DFT results

Li<sub>3</sub>Y<sub>2</sub>InF<sub>12</sub> [C2/c]
functional: r²SCAN
volume: 11.6 Å³/atom

MgAgSb [I-4c2]
functional: r2SCAN+rVV10
volume: 22.1 Å³/atom
measured: volume 22.27 Å³/atom (diffraction)

Ti4Mo [I4/m]
functional: GGA-PBEsol
net magnetic moment: 0.00 μB/atom

rocksalt-derived Mg<sub>2</sub>NbN<sub>3</sub> [C2/m]
functional: r²SCAN
density: 4.88 g/cm³
energy above competing phases: 17 meV/atom
cohesive energy: 5.26 eV/atom